Calculated properties

r²SCAN run on Ba1 Ir1 O6 Pt1 (space group P312) finished: volume = 15.4 Å³ per atom
HSE06 run on Ag3 Ba2 Ga3 Sr1 Y3 (space group Imm2) finished: calculated band gap = 0.00 eV
PBEsol run on Be1 Fe2 Si1 (space group Fm-3m) finished: density = 6.482 g/cm³, mean distance to the nearest neighbour = 2.313 Å, lattice constant a = 5.342 Å, mean distance from the Be site to its 8 nearest neighbours = 2.313 Å
r²SCAN run on Pt3Ni3Cd2 (space group Pmmm) finished: density of states within about 0.2 eV of the Fermi level = 0.642 states/eV per atom, spin polarisation near the Fermi level = -47.04 %, shear modulus (Hill average) = 63.38 GPa, Young's modulus (Hill average) = 170.3 GPa, largest spin moment on one atom = 0.783 μB, Poisson's ratio (Hill average) = 0.343
OFR2 run on Ag6 As2 Sr1 (space group P4/mmm), at 6 GPa finished: density of states within about 0.2 eV of the Fermi level = 0.330 states/eV per atom
HSE06+D3 run on C2H2N2O (space group Pnma) finished: calculated band gap = 5.45 eV
HSE06 run on Cu1 Pd1 Sn6 (space group P-1) finished: calculated band gap = 0.00 eV
PBEsol run on ordered Sn0.5Ge0.5S2, sheet finished: ionization energy = 6.48 eV
optPBE-vdW run on C10H11NTe (space group P-1), at 4 GPa finished: hole mass (harmonic mean over directions) = 1.515 m_e
PBEsol run on MoCo2PtSi5 (space group Cm) finished: volume = 14.0 Å³ per atom
PBEsol run on Al2STe2 (space group Imm2) finished: hole mass (harmonic mean over directions) = 0.496 m_e, shear modulus (Hill average) = 16.79 GPa, Young's modulus (Hill average) = 41.08 GPa, Poisson's ratio (Hill average) = 0.223, longitudinal speed of sound in a polycrystal = 3.441 km/s
PBEsol run on RbN3 (space group R-3m) finished: static dielectric constant = 4.5
HSE06 run on As1 Mg2 N3 (space group Cmc21) (remark: doubtful: two programs disagree under PBEsol) finished: formation energy = -0.59 eV per atom
LDA run on Al5 As5 In1 N1 (space group Pmm2) finished: calculated band gap = 0.57 eV
HSE06 run on P2 Ta1 (space group P6/mmm) (remark: doubtful: it includes the strain energy of another functional's geometry) finished: formation energy = 0.30 eV per atom
rVV10 run on alpha-PbO, +6.75% shear strain between [100] and [001] finished: energy relative to the unstrained cell = 5.167 meV/atom, shear stress = 1.172 GPa
LDA run on C1 S2 (space group Cmce), at 4 GPa (remark: without LO-TO splitting) finished: highest zone-center phonon = 1547 cm⁻¹; vs experiment: C1 S2 (Cmce) at ambient pressure: highest zone-centre phonon 1530 cm⁻¹ (ATR infrared)
AK13 run on beta-NaFeO2-type MgSiN2, at 6 GPa finished: onset of strong absorption (10 per μm) = 6.936 eV, reflectance at 589 nm = 9.987 %, refractive index at 589 nm = 1.924, extinction coefficient at 589 nm = 0.000, refractive index at 193 nm = 2.425, extinction coefficient at 193 nm = 0.008
MACE-MPA-0 (machine-learned potential) run on Y6AsP4Bi (space group C2/m), -0.8% uniaxial strain along [001] finished: volume = 24.4 Å³ per atom
vdW-DF3-opt2 run on Mo1 Nb5 Pt4 (space group P4/mmm) finished: volume = 16.6 Å³ per atom
HSE06 run on Ga2B3NP4 (space group R3m) finished: density of states within about 0.2 eV of the Fermi level = 0.024 states/eV per atom
HISS run on Br5 Cs2 Ni1 (space group P4/mmm) finished: volume = 37.5 Å³ per atom
GFN1-xTB (tight binding) run on Al1 B6 N7 (space group R3) finished: elastic constant C13 = 51.32 GPa, elastic constant C33 = 41.42 GPa, elastic constant C44 = 8.25 GPa, Poisson's ratio (Hill average) = 0.275
PET-OMat-S (machine-learned potential) run on Co3 Cu4 (space group R3m) finished: elastic constant C44 = 53.26 GPa, Poisson's ratio (Hill average) = 0.321, longitudinal speed of sound in a polycrystal = 5.278 km/s, transverse speed of sound in a polycrystal = 2.709 km/s, elastic Debye temperature = 401.6 K
LDA run on Mg1 S2 Sn1 (space group Pmmm) finished: calculated band gap = 0.00 eV
HISS+SOC run on B4 V1 W1 (space group Pmmm), +2% uniaxial strain along [100], other dimensions held finished: density of states within about 0.2 eV of the Fermi level = 0.283 states/eV per atom, energy relative to the unstrained cell = 6.978 meV/atom, uniaxial stress, positive in tension = 13.45 GPa
PBEsol run on Cd2 O8 S1 Te1 (space group P-4m2), at 0.5 GPa (remark: doubtful: the cell may not be fully relaxed) finished: volume = 26.6 Å³ per atom
PBEsol run on Cd1 Ge1 Rb2 Te4 (space group I-42m), on the lattice of Cs2CdGeTe4 finished: hole mass (harmonic mean over directions) = 0.751 m_e
PBEsol run on O4 Ta1 Y1 (space group Cmc21) finished: hole mass (harmonic mean over directions) = 2.095 m_e, shear modulus (Hill average) = 71.56 GPa, Young's modulus (Hill average) = 175.8 GPa, Poisson's ratio (Hill average) = 0.229, longitudinal speed of sound in a polycrystal = 5.363 km/s; vs experiment: O4 Ta1 Y1 (P2/c): Young's modulus 182 GPa (film, nanoindentation)
PBEsol run on CdBe4S3Te2 (space group Imm2) finished: hole mass (harmonic mean over directions) = 0.433 m_e
LAK run on L12 TaCo3 (space group Pm-3m), -3% uniaxial strain along [111] finished: density of states within about 0.2 eV of the Fermi level = 0.589 states/eV per atom, mean Fermi velocity = 3.146 10⁵ m/s
PBEsol+DMFT run on Ga4 Mn3 Pd1 Y2 (space group P-4m2) finished: largest lasting moment of a d shell in the paramagnet = 3.435 μB, largest instantaneous moment of a d shell = 3.607 μB